* AgRh<sub>2</sub>O<sub>4</sub> in No. 166: r²SCAN+rVV10 ΔH<sub>f</sub> -0.75 eV/atom
* Y<sub>2</sub>MnRh<sub>5</sub>B<sub>2</sub> in No. 127: r²SCAN total magnetic moment per atom 0.00 μB/atom
* ScB3C3 in P63/mcm: r²SCAN volumetric mass density 2.62 g/cm^3, energy relative to the most stable decomposition products 61 meV atom⁻¹, cohesive energy per atom 6.83 eV/atom, electronic density of states at the Fermi level N(E<sub>F</sub>) 0.02 per eV per atom
* Ag<sub>3</sub>SbS<sub>4</sub> in No. 5: DD-RSH-CAM with spin-orbit coupling computed difference between the lowest direct and fundamental band gaps (E<sub>dir</sub> − E<sub>g</sub>) in DD-RSH-CAM 0.00 eV
* ZnAl<sub>2</sub>(10-12) surface in No. 164: r²SCAN work function φ 4.14 eV
* CsCuHfSe<sub>3</sub> in No. 11: r²SCAN+rVV10 ΔH<sub>f</sub> -1.31 eV/atom
* Ba8SnO6 in Amm2: HSE computed minimum direct band gap 0.12 eV
* K<sub>2</sub>Sc<sub>6</sub>Te<sub>9</sub>(0001) surface in No. 162: r²SCAN+rVV10 E<sub>surf</sub> 0.34 J m⁻²
* CaCdSe<sub>2</sub>(10-14) surface in No. 166: r²SCAN+rVV10 E<sub>surf</sub> 0.50 J m⁻²
* dolomite calcium magnesium carbonate: an estimate of Ce³⁺'s light (PBEsol ΔSCF and a learned potential's force constants, scaled to measurement) estimated Ce³⁺ 5d→4f emission energy 3.77 eV
* La<sub>2</sub>MgNi<sub>2</sub> in No. 127: r²SCAN ΔH<sub>f</sub> -0.25 eV/atom
* MgMn3Au2Te12 in P21: r²SCAN volumetric mass density 6.92 g/cm^3, energy relative to the most stable decomposition products 55 meV atom⁻¹, cohesive energy per atom 2.82 eV/atom, electronic density of states at the Fermi level N(E<sub>F</sub>) 0.29 per eV per atom
* AgMg2AlSe4 in I-42m: derived from HSE06, and from the study of self-trapping (r²SCAN+rVV10, with the carrier's self-interaction removed), with any spin-orbit correction computed band gap (including any spin-orbit correction) minus the self-trapped hole level depth 2.41 eV
* Zn<sub>3</sub>WN<sub>4</sub> in No. 61: r²SCAN total magnetic moment per atom 0.00 μB/atom
* B<sub>3</sub>AsP<sub>2</sub> in No. 9: r²SCAN+rVV10 ΔH<sub>f</sub> -0.36 eV/atom
* Mo<sub>3</sub>(P<sub>2</sub>O<sub>7</sub>)<sub>2</sub> in No. 2: r²SCAN+U maximum local magnetic moment 2.55 μ_B, J<sub>s</sub> 0.00 T, energy change from FM to the most stable non-FM ordering -2 meV per magnetic atom
* LaRhSi in No. 129: r²SCAN total magnetic moment per atom 0.00 μB/atom
* KCuZrS3 in Cmcm: r²SCAN+rVV10 ΔH<sub>f</sub> -1.50 eV/atom
* ZnInS<sub>2</sub>Cl in No. 82, Li substitutional on Zn (LiZn): the study of a defect (r²SCAN, against HSE06's band edges, with one trapped carrier's self-interaction removed) ΔE<sub>f</sub> of the defect at midgap under optimal growth conditions for its formation 0.55 eV
* calcium bromide (CaBr<sub>2</sub>) in No. 205: HSE computed band gap 5.60 eV
* ZrNiGe(20-21) surface in No. 189, nonmagnetic calculation: r²SCAN+rVV10 work function φ 4.17 eV
* OsBe<sub>5</sub> in No. 216: r²SCAN volumetric mass density 7.41 g/cm^3, energy relative to the most stable decomposition products 110 meV atom⁻¹, cohesive energy per atom 4.70 eV/atom, electronic density of states at the Fermi level N(E<sub>F</sub>) 0.55 per eV per atom
* Mg2CdP2 in I-42d: HSE06 with spin-orbit coupling HSE06 direct–fundamental gap difference including SOC 0.00 eV, HSE06 band gap reduction due to spin-orbit coupling 0.00 eV
* V<sub>3</sub>Re<sub>4</sub>N<sub>5</sub> in No. 187: GGA-PBEsol ΔH<sub>f</sub> -0.74 eV/atom